formula & space group & case & method & remark & result & lab value \\
\hline
SrGa2Si2 & P-3m1 & (11-20) surface, 4.2 Å film & sX-LDA & - & calculated smallest direct gap 0.830 eV & - \\
Hf$_{3}$NbCN$_{2}$ & Imm2 & (1 0 0) facet, t$_{film}$ = 11.1 Å & PBEsol & - & surface energy 1.8 J/m2 & - \\
Rh$_{5}$Al & Cmmm & Pb$_{Al}$, sublattice concentration 1/6 & HSE06 & - & substitution energy 2.4 eV & - \\
6H-lead iodide & - & 2D form, 3L & LDA & - & calculated band gap 2.2 eV & PbI2 (R-3m): band gap = 2.98 eV (film, 1 layer, scanning tunnelling spectroscopy) \\
Cs$_{2}$PbGeBr$_{6}$ & I4/mmm & I$_{Br}$, sublattice concentration 1/18 & r2SCAN+rVV10 & doubtful: it includes the strain energy of another functional's geometry & substitution energy 0.6 eV & - \\
V$_{2}$Se$_{3}$ & P2$_{1}$/m & (0 1 0) facet, t$_{film}$ = 6.5 Å & HSE06 & - & density of states within about 0.2 eV of the Fermi level 0.280 states/eV per atom & - \\
Ca$_{2}$ScCu$_{9}$ & C2/m & (1 0 0) facet, t$_{film}$ = 8.2 Å & PBEsol & - & density of states within about 0.2 eV of the Fermi level 0.520 states/eV per atom & - \\
ordered Sb$_{2}$Se$_{1.5}$Te$_{1.5}$ & - & 2D form & LDA & doubtful & electron affinity 4.8 eV & - \\